Computed values

HSE06 hybrid DFT predicts that Cd2HgSeTe2 (Cm) (+3.38% shear strain between [001] and [010]) has a lowest zone-center optical phonon frequency (negative if imaginary) of 29.92 1/cm.
PET-OMat-S (machine-learned potential) predicts that SiGe (P6₃mc) has a V/N of 22.0 Å³ per atom.
HSEsol gives VMoS₃Se (P3m1) a maximum site-projected spin moment of 1.092 μB.
DFT (PBEsol) gives Hg₃MgS₂Se₂ (R3m) a lowest zone-center optical phonon frequency (negative if imaginary) of 19.74 1/cm.
r2SCAN meta-GGA predicts that Sb₄Al₄NAs₇ (R3m) has a V/N of 25.7 Å³ per atom.
r2SCAN meta-GGA gives SrP (C2/m) (remark: doubtful: the gap is so narrow that the bands may be crossed or inverted) a theoretical direct gap E_g,dir of 0.230 eV.
rVV10 predicts that Sb4S2TeSe3 (Pm) has an E_f of -0.28 eV/atom.
vdW-DF-C09 predicts that AgLaAs (P6̄m2) has a density of electronic states g(E) within roughly 0.2 eV on either side of the Fermi level of 0.824 states/eV per atom and a Fermi velocity averaged over the Fermi surface of 3.113 10⁵ m/s.
DFT (PBEsol) gives GaSbNAs (Pmn2₁) a lowest zone-center optical phonon frequency (negative if imaginary) of -140.4 1/cm.
TM gives FeRuZrSi (Imm2) a V/N of 13.8 Å³ per atom.
DFT (PBEsol) gives TiScBa₂O₆ (Fm3̄m) (remark: without LO-TO splitting) a highest optical phonon frequency at Γ of 727 1/cm.
PBEsol+SOC gives Fe2NiB2 (P2/m) a theoretical VBM–CBM gap of 0.00 eV.
When unstrained Fe3Si (Fm-3m) is measured, the saturation moment per atom is 1.2 μB (saturation magnetization). DFT (PBEsol) gives triiron silicide (Fm3̄m) (-3.6% [110] uniaxial strain) a net magnetic moment μ of 1.15 μ_B/atom.
MACE-MPA-0 (machine-learned potential) gives SnSr₃Li₄GeN₆ (Cm) an E_f of -0.54 eV/atom.
PET-OMat-S (machine-learned potential) gives InZnMoF₆ (P312) a lowest zone-center optical phonon frequency (negative if imaginary) of 48.84 1/cm.
MACE-MPA-0 (machine-learned potential) predicts that Cu₂PdFe (P4mm) (+2% [100] uniaxial strain) has a V/N of 13.1 Å³ per atom.